Calculated properties

DFT (PBEsol) gives HfTi2GeO8 in Imm2 a cell volume per atom of 10.7 Å³/atom.

r2SCAN meta-GGA predicts that Zn5Hg2S5Te2 in R3m has a cell volume per atom of 23.9 Å³/atom.

BEEF-vdW gives Ge2SSe in I4_1/amd a cell volume per atom of 22.2 Å³/atom.

DFT (PBEsol) predicts that Ga3Ba2Si in P6/mmm ((11-20)-plane biaxial strain: -1%) has a cell volume per atom of 26.3 Å³/atom.

MACE-MPA-0 (machine-learned potential) predicts that Mo8Ta in I4/mmm (pressurized to 4.5 GPa) has a cell volume per atom of 15.7 Å³/atom.

r2SCAN meta-GGA gives CrSn2 in I4/mmm a cell volume per atom of 18.5 Å³/atom. Measurements on CrSn2 (Fddd) find a volume of 19.68 Å³/atom (diffraction).

DFT (PBEsol) predicts that Nb2As in I4/mmm has a cell volume per atom of 16.8 Å³/atom.

r2SCAN meta-GGA gives Al3AsSb2 in P3m1 (at 0.5 GPa) a cell volume per atom of 27.0 Å³/atom.

DFT-LDA predicts that Mo3V in Immm has a cell volume per atom of 14.5 Å³/atom.

DFT (PBEsol) gives ZnMg4O5 in I4/mmm ((001)-plane biaxial strain: +2.4%) a cell volume per atom of 9.7 Å³/atom.

MEAM (force field) predicts that Mn3Fe in Pm-3m has a cell volume per atom of 12.3 Å³/atom.

PET-OMat-S (machine-learned potential) predicts that Cs2Be2PAs in P-6m2 has a cell volume per atom of 25.7 Å³/atom.